{"compound": "demicheleite-(I) (bismuth sulfoiodide)", "method": "r2SCAN+D3(BJ)", "lattice constant a [Å]": 8.601, "lattice constant b [Å]": 4.173, "lattice constant c [Å]": 10.39, "measured": "a = 8.46, b = 4.14, c = 10.15 Å (diffraction, on the paper's own axes)"}
{"compound": "PbBi3Fe3TiO12", "space_group": "P1, No. 1", "system": "neutral vacancy on the oxygen sublattice (site 10 of 12), 40-atom cell, chemical potentials of the pure elements", "method": "DFT-r2SCAN", "remark": "not the ground state", "formation energy [eV]": 4.3}
{"compound": "germanium carbide", "space_group": "P3m1, No. 156", "system": "gallium atom occupying a germanium lattice site (site 5 of 5), site fraction 1/15", "method": "DFT-r2SCAN", "remark": "doubtful", "mean distance from the doped site to its 4 nearest neighbours [Å]": 2.022}
{"compound": "BaMgTe2O7", "space_group": "Ama2, No. 40", "system": "selenium atom occupying an oxygen lattice site (site 1 of 5), site fraction 1/28", "method": "GW (G0W0@r2SCAN)", "calculated widest gap near the Fermi level [eV]": 4.017, "calculated gap between filled and empty levels [eV]": 4.017}
{"compound": "Si11C", "space_group": "P-4m2, No. 115", "system": "neutral interstitial copper, silicon-rich, 48 atoms/cell", "method": "rev-vdW-DF2", "remark": "doubtful: it includes the strain energy of another functional's geometry", "formation energy [eV]": 1.6}
{"compound": "Ir2ZnAl", "system": "thin (110)-oriented layer, about 13 Å thick, with scandium in place of the outermost iridium", "method": "DFT-HSE06", "remark": "doubtful", "density of states within about 0.2 eV of the Fermi level [states/eV per atom]": 0.347}
{"compound": "MnFe5Ni6", "space_group": "C2/m", "system": "(100) surface, 6.1 Å film", "method": "DFT-r2SCAN", "net magnetic moment [μB/atom]": 1.9}
{"compound": "(010)-oriented Ti2Ru surface", "space_group": "Cmcm, No. 63", "system": "slab thickness = 6.6 Å", "method": "BEEF-vdW", "remark": "doubtful: it includes the strain energy of another functional's geometry", "surface energy [J/m2]": 2.4}
{"compound": "Rb2CuAuCl2Br4", "space_group": "I4/mmm, No. 139", "method": "HISS", "mean electron effective mass [m_e]": 0.37}
{"compound": "Mn5Si3-type pentatitanium trisilicide", "system": "niobium atom occupying a titanium lattice site (8-fold site), site fraction 1/20", "method": "DFT-r2SCAN", "density of states within about 0.4 eV of the Fermi level [states/eV per atom]": 0.635}
{"compound": "SnPt2S2Se4", "space_group": "C2/m, No. 12", "method": "HSE06+D3", "volume [Å³/atom]": 22}
{"compound": "BiTaO4", "space_group": "Cm", "system": "(010) surface, 7.9 Å film", "method": "DFT (LDA)", "ionization energy [eV]": 6.8}
{"compound": "AgTeF6", "space_group": "P-31c, No. 163", "method": "DFT-r2SCAN", "density of states within about 0.4 eV of the Fermi level [states/eV per atom]": 0.211}
{"compound": "RbKPdBr4", "space_group": "Pmmm", "method": "DD-r2SCANH", "calculated gap between filled and empty levels [eV]": 4.290}
{"compound": "Pb5S2Se3", "space_group": "Immm, No. 71", "system": "neutral vacancy on the lead sublattice (next to 2 S and 4 Se), 30-atom cell, chemical potentials of the pure elements", "method": "PET-OMAD-S (machine-learned potential)", "formation energy [eV]": 1.7}
{"compound": "Pb2TiSnO6", "space_group": "R3, No. 146", "system": "neutral vacancy on the lead sublattice (site 1 of 2), 30-atom cell, chemical potentials of the pure elements", "method": "DFT-PBEsol", "formation energy [eV]": 3.9}
{"compound": "Sc2HfGa", "space_group": "P4/mmm", "method": "HSE12s", "remark": "doubtful", "mean Fermi velocity [10⁵ m/s]": 3.472}
{"compound": "FeCoB2", "space_group": "Pmc21, No. 26", "method": "PET-OMat-S (machine-learned potential)", "energy of mixing from FeB and CoB in the Pnma structure [meV/atom]": 14.56}
{"compound": "Sc6As4TeS", "space_group": "C2/m", "method": "r2SCAN+SOC", "formation energy [eV/atom]": -1.7}
{"compound": "h-boron nitride", "space_group": "P63/mmc, No. 194", "system": "lead atom occupying a boron lattice site, site fraction 1/24", "method": "LDA+U", "net spin moment of the cell [μB]": 1, "largest spin moment on one atom [μB]": 0.131}
{"compound": "(11-20)-oriented Ir2Co5 surface", "space_group": "R-3m, No. 166", "system": "slab thickness = 6.5 Å", "method": "DFT-r2SCAN", "net magnetic moment [μB/atom]": 1.5}
{"compound": "BaSbAsP", "space_group": "Cm, No. 8", "method": "DFT-PBEsol", "formation energy [eV/atom]": -0.6}
{"compound": "sulphotsumoite (Bi3Te2S)", "system": "titanium atom occupying a bismuth lattice site (next to 3 Bi), site fraction 1/18", "method": "HSE06+D3(BJ)", "remark": "doubtful", "net spin moment of the cell [μB]": 1}
{"compound": "LiAgCl2", "space_group": "P-4m2, No. 115", "system": "neutral silver interstitial, 32-atom cell, chemical potentials of the pure elements", "method": "DFT-PBEsol", "formation energy [eV]": 2.0}
{"compound": "Mg4La4BiSb3O2", "space_group": "Amm2, No. 38", "method": "DFT-r2SCAN", "formation energy [eV/atom]": -1.5}
{"compound": "LaAlWO6", "space_group": "P312", "system": "(11-20) surface, 7.6 Å film", "method": "HISS+SOC", "calculated band gap [eV]": 5.0}
{"compound": "Y4Sb3", "space_group": "I-43d", "system": "Si substituting for Sb, 1 in 12", "method": "OFR2", "density of states within about 0.4 eV of the Fermi level [states/eV per atom]": 0.895}
{"compound": "InGaP2", "space_group": "P-4m2, No. 115", "system": "silicon atom occupying a gallium lattice site (site 3 of 3), site fraction 1/8", "method": "DFT-HSE06", "calculated widest gap near the Fermi level [eV]": 1.330, "calculated gap between filled and empty levels [eV]": 0.000, "measured": "undoped InGaP2 (phase not stated): band gap 1.8 eV"}
{"compound": "SrCaZn2As3", "space_group": "P-1, No. 2", "system": "neutral calcium-on-strontium antisite, 28-atom cell, chemical potentials of the pure elements", "method": "DFT-r2SCAN", "formation energy [eV]": 0.2}
{"compound": "clinopyroxene MgGeO3", "space_group": "C2/c", "system": "Mo substituting for Mg (site 2 of 2), 12.5% Mo", "method": "DFT-HSE06", "remark": "doubtful: the moment doesn't fit the electron count, so bands are partly filled on this k-mesh", "calculated widest gap near the Fermi level [eV]": 1.887, "calculated gap between filled and empty levels [eV]": 0.000, "net spin moment of the cell [μB]": 2.25, "largest spin moment on one atom [μB]": 1.910, "measured": "undoped MgGeO3 (Pbca): optical gap 5.68 eV (polycrystal, 295 K, diffuse reflectance)"}
{"compound": "(101)-oriented Ca2Rh surface", "space_group": "I4/mcm, No. 140", "system": "slab thickness = 6.9 Å", "method": "DFT-r2SCAN", "work function [eV]": 3.0}
{"compound": "Ni3Si4", "space_group": "C2/m, No. 12", "method": "DFT-PBEsol", "density of states within about 0.2 eV of the Fermi level [states/eV per atom]": 0.329}